Calculated properties

Sc2SiSe [#63] by r2SCAN+rVV10 => V/N 19.0 Å^3/atom
YbNiH3 [#221] by DFT (r2SCAN) => V/N 8.5 Å^3/atom
Al2SeS2 [#9] by DFT (r2SCAN) => V/N 22.9 Å^3/atom
CsEuMo2O8 [#49] by DFT (r2SCAN) => V/N 16.5 Å^3/atom; vs experimental value: CsEuMo2O8 (P2/c): volume = 16.34 Å³/atom (300 K, diffraction)
Mg2Zr2Ag [#139] by DFT (r2SCAN) => V/N 21.1 Å^3/atom
Hg2Cd2ZnTe5 [#119] by DFT (r2SCAN) => V/N 33.9 Å^3/atom
olivine-type LiCdAsO4 by r2SCAN+rVV10 => V/N 12.3 Å^3/atom
K2SnTe5 [#140] by r2SCAN+rVV10 => V/N 34.4 Å^3/atom
strontium germanate [#2] by hybrid DFT (HSE06) => V/N 15.2 Å^3/atom; vs experimental value: volume = 15.06 Å³/atom (diffraction)
Fe4CoSiB2 [#140] by DFT (r2SCAN) => V/N 9.7 Å^3/atom
Sm2C2Te [#15] by DFT (r2SCAN) => V/N 21.5 Å^3/atom
Ca2Ga2O2Se3 [Pbcn] by hybrid DFT (HSE06) => V/N 24.6 Å^3/atom